Calculated properties

Ag1 Hg2 In1 Y4 (space group R-3m)
functional: r2SCAN meta-GGA
mean atomic volume: 25.4 Å³ per atom

S1 Se3 Ta1 W1 (space group P3m1)
functional: PBE+D3(BJ)
mean atomic volume: 19.9 Å³ per atom

Hf1 Si2 Ti1 (space group Pmc2_1), -1% uniaxial strain along [010]
functional: MACE-MPA-0 (machine-learned potential)
mean atomic volume: 15.9 Å³ per atom

Al1 Ga1 Li2 O4 (space group Pc), +1% biaxial strain in the (001) plane
functional: MACE-MPA-0+D3(BJ) (machine-learned potential)
mean atomic volume: 10.7 Å³ per atom

Ga2AlP3 (space group P3m1), +1% uniaxial strain along [0001]
functional: GGA-PBEsol
mean atomic volume: 20.3 Å³ per atom

Ag1 Au1 Ca2 (space group Fm-3m)
functional: DFT-LDA
mean atomic volume: 22.1 Å³ per atom

Mg2 Se2 Te1 Zn1 (space group Immm)
functional: GGA-PBEsol
mean atomic volume: 21.3 Å³ per atom

Al1 Cd1 In1 O4 (space group R3m), -0.8% biaxial strain in the (11-20) plane
functional: MACE-MPA-0+D3(BJ) (machine-learned potential)
mean atomic volume: 12.3 Å³ per atom

Ge3 Se2 Sn2 Te3 (space group Cm), +1.5% biaxial strain in the (001) plane
functional: GGA-PBEsol
mean atomic volume: 27.3 Å³ per atom

rhombohedral barium titanate
functional: SevenNet-0+D3(BJ) (machine-learned potential)
mean atomic volume: 13.1 Å³ per atom
observed: volume 12.84 Å³/atom (diffraction)

Hf1 O6 Sr2 Zr1 (space group P4/mmm), at 4 GPa
functional: PET-MAD-S 1.6 (machine-learned potential)
mean atomic volume: 13.8 Å³ per atom

C3 Hf1 V4 (space group P6_3/mmc), +1% uniaxial strain along [0001]
functional: GGA-PBEsol
mean atomic volume: 11.0 Å³ per atom